Simulation summary

formula & symmetry & system & functional & remark & result & experiment \\
\hline
ZnHfN$_{2}$ & P3m1, no. 156 & - & r2SCAN meta-GGA & - & average volume per atom 12 Å^3/atom & - \\
NaO & Cmce, no. 64 & - & r²SCAN+D3(BJ)-ATM & - & average volume per atom 13 Å^3/atom & NaO (P-62m): volume 12.40 Å³/atom (diffraction) \\
Y$_{3}$Ag$_{2}$Si$_{4}$ & C2/m, no. 12 & Al-for-Si substitution (next to 2 Ag and 1 Si), 1 of 12 replaced & r2SCAN meta-GGA & - & D(E) averaged from about 0.4 eV below to about 0.4 eV above E$_{F}$ 0.374 states/eV per atom & - \\
MgHg$_{2}$S$_{3}$ & Cmc2$_{1}$, no. 36 & Br-for-S substitution (next to 3 Hg and 1 Mg), 1 of 18 replaced & r2SCAN meta-GGA & - & unit cell dimension a 12.44 angstrom; b-axis lattice constant 7.199 angstrom; lattice constant c 6.818 angstrom; mean dopant–neighbour distance over the 4 closest atoms 2.942 angstrom; relative variation of the volume per atom 2.451 % & - \\
Rb4SSe & R-3m & (11-20) surface, 5.5 Å film & HSE06 hybrid DFT & - & mean nearest-neighbour distance 3.260 angstrom; film thickness (nucleus to nucleus) 2.986 angstrom; minimum nearest-neighbour distance 3.218 angstrom & - \\
In3GaAl4P8 & P3m1 & B substituting for Al (site 2 of 4), 1 in 12 & DFT-LDA & - & computed widest DOS gap near the Fermi level E$_{F}$ 0.629 eV; computed HOMO-LUMO gap 0.629 eV & - \\
HPbOI & Pnma & (010) surface, 10.4 Å film & r²SCAN+rVV10 & - & computed electronic band gap 3.2 eV & - \\
Ni$_{6}$Zn$_{2}$Ge & - & (10-10) surface slab, about 12 Å thick, orientation given in the ordered crystal's axes, with gold in place of the outermost nickel & r2SCAN meta-GGA & - & D(E) averaged from about 0.2 eV below to about 0.2 eV above E$_{F}$ 0.644 states/eV per atom & - \\
ZnCdAc$_{4}$O$_{8}$ & Cmmm, no. 65 & - & DFT (PBEsol) & doubtful: it relaxed to a cell whose proportions differ from the given one's by over 8% & formation energy per atom -2.7 eV per atom & - \\
Cd$_{4}$Zn$_{4}$S$_{3}$Se$_{5}$ & P3m1, no. 156 & Te-for-Se substitution (site 2 of 5), 1 of 15 replaced & B3LYP & - & computed widest DOS gap near the Fermi level E$_{F}$ 1.761 eV; computed HOMO-LUMO gap 1.761 eV & - \\
TaNb4C5 & R-3m & neutral C vacancy (site 1 of 3), 40-atom cell & DFT (PBEsol) & - & D(E) averaged from about 0.4 eV below to about 0.4 eV above E$_{F}$ 0.372 states/eV per atom & - \\
La$_{6}$BiSe$_{5}$ & C2/m, no. 12 & - & r2SCAN meta-GGA & - & minimum nearest-neighbour distance 3.001 angstrom & - \\
laitakarite (Bi4Se3) & R-3m & Fe substituting for Bi (3-fold site), 25% Fe & r²SCAN+rVV10 & doubtful: the moment doesn't fit the electron count, so bands are partly filled on this k-mesh & total magnetization of the cell 3.15 μ_B; largest local magnetic moment (spin contribution) 3.233 μ_B & - \\
In3Te4 & R-3m & Ge substituting for In (site 1 of 2), 1 in 12 & HSE03 & - & D(E) averaged from about 0.4 eV below to about 0.4 eV above E$_{F}$ 0.201 states/eV per atom & - \\
Ca$_{4}$In$_{2}$Ga$_{2}$P$_{3}$N & I4mm, no. 107 & - & MACE-MPA-0 (machine-learned potential) & - & ω$_{max}$(Γ) of the simulation cell 631.5 cm-1; ΔE$_{mix}$ vs. P4mm Ca$_{2}$InGaN$_{2}$ and P4mm Ca$_{2}$InGaP$_{2}$ 47.01 meV atom⁻¹ & - \\
Hg$_{3}$Mg$_{2}$S$_{4}$Se & Imm2, no. 44 & - & DFT-LDA & - & D(E) averaged from about 0.4 eV below to about 0.4 eV above E$_{F}$ 0.260 states/eV per atom & - \\